formula & symmetry & expt. & method & result \\
\hline
PdCuBiO & P4/nmm & - & MS-PBEl & average DOS within approximately ±0.2 eV of the Fermi level 0.524 states/eV per atom \\
LaZn & Imma & LaZn (Pm-3m): formation enthalpy -59.99 kJ/mol (powder, 298 K, solution calorimetry in liquid tin) & PET-MAD-S 1.6 (machine-learned potential) & formation energy -0.28 eV atom⁻¹ \\